DFT results

formula, symmetry, case, theory, remark, result, measured
WB4 (tungsten tetraboride), P63/mmc, -, MS2, -, lattice constant a 2.935 Å; lattice constant c 10.960 Å, -
pyrite-type silicon diphosphide, -, -, PBE, -, volume 15.8 Å³ per atom, volume = 15.28 Å³/atom (diffraction)
ThSi2-type BaGe2, I41/amd, on the r2SCAN structure, HSE06, -, computed band gap 0.00 eV, "BaGe2 (orthorhombic, Pnma): band gap = 1.0 eV"
CdI2-type magnesium iodide, -, -, BEEF-vdW, -, lattice constant a 4.240 Å; lattice constant c 7.315 Å, a = 4.14 Å (CdI2 type)
hexagonal tantalum diboride, -, -, LAK, -, elastic constant C33 441 GPa; elastic constant C44 212 GPa; elastic constant C66 234 GPa, -
filled skutterudite CeRu4P12, -, -, r2SCANh, -, volume 15.3 Å³ per atom, -
CsInTe2 (cesium indium telluride), C2/c, -, MS2, -, volume 43.9 Å³ per atom, "volume = 42.56 Å³/atom (293 K, diffraction)"
Pb4V2O4(Se2O5)(SeO3)4, Fdd2, -, PBE0, -, formation energy -1.25 eV per atom, -
Hf-Rh compound HfRh3, Pm-3m, -, r2SCAN0, -, volume 14.7 Å³ per atom, volume = 14.96 Å³/atom (diffraction)
Pt-Al compound Pt2Al3, P-3m1, -, SCAN, -, lattice constant a 4.188 Å; lattice constant c 5.148 Å, "a = 4.207, c = 5.173 Å (Ni2Al3 type, powder XRD with LaB6 standard)"
GdPd3, Pm-3m, -, LDA, -, lattice constant a 4.030 Å, a = 4.08 Å (diffraction)
Ce-Sn compound CeSn3, Pm-3m, -, vdW-DF3-opt2, -, formation energy -0.56 eV per atom, "formation enthalpy = -49.08 kcal/mol (AuCu3 type, 298 K, DTA)"
vulcanite copper monotelluride, Pmmn, -, vdW-DF3-opt2, -, volume 22.5 Å³ per atom, volume = 21.37 Å³/atom (diffraction)
β-manganese sulfide, F-43m, -, HSE06, -, lattice constant a 5.616 Å, "a = 5.6 Å (β, cF8)"
CsCl-type cesium iodide, -, -, r2SCAN+D4, -, bulk modulus 13 GPa, "bulk modulus = 12.8 GPa (CsCl structure, 298 K, adiabatic)"
chalcopyrite CdGeAs2, I-42d, -, MS2, -, elastic constant C33 81.8 GPa; elastic constant C44 41.7 GPa; elastic constant C66 40.3 GPa, "C33 = 83.4 GPa (tetragonal, single crystal, 298 K), C44 = 42.1 GPa (tetragonal, single crystal, 298 K), C66 = 42.3 GPa (single crystal)"
CsLu7Se11 (cesium lutetium selenide), Cmce, -, vdW-DF2, -, formation energy -1.85 eV per atom, -
orthorhombic GeS2, Fdd2, -, revPBE+D3, -, lattice constant a 11.716 Å; lattice constant b 22.388 Å; lattice constant c 6.727 Å, "a = 11.66, b = 22.34, c = 6.86 Å (diffraction, on the paper's own axes)"
CsCl-type cesium bromide, -, -, vdW-DF2, -, TO phonon at Γ 68.0 cm⁻¹, "zone-centre TO phonon = 73 cm⁻¹ (CsCl type, infrared reflectivity oscillator fit)"
Fe3Al2Si3O12, Ia-3d, -, HSEsol, -, magnetic moment 0.20 μB per atom, -
LiZnN, F-43m, on the r2SCAN structure, DD-RSH-CAM with spin-orbit coupling, -, computed band gap 2.26 eV, band gap = 1.98 eV (photoacoustic spectroscopy)
Be4Si2O7(OH)2, Cmc21, -, r2SCAN+D3, -, bulk modulus 75 GPa, "bulk modulus = 70 GPa (bertrandite, single crystal, isothermal, static compression)"
rock-salt calcium sulfide, -, -, HSE06, -, lattice constant a 5.696 Å, a = 5.69 Å (cubic)
ilmenite nickel titanate, -, -, revPBE, "of the electrons alone, at long wavelengths", refractive index 2.81; birefringence 0.151, -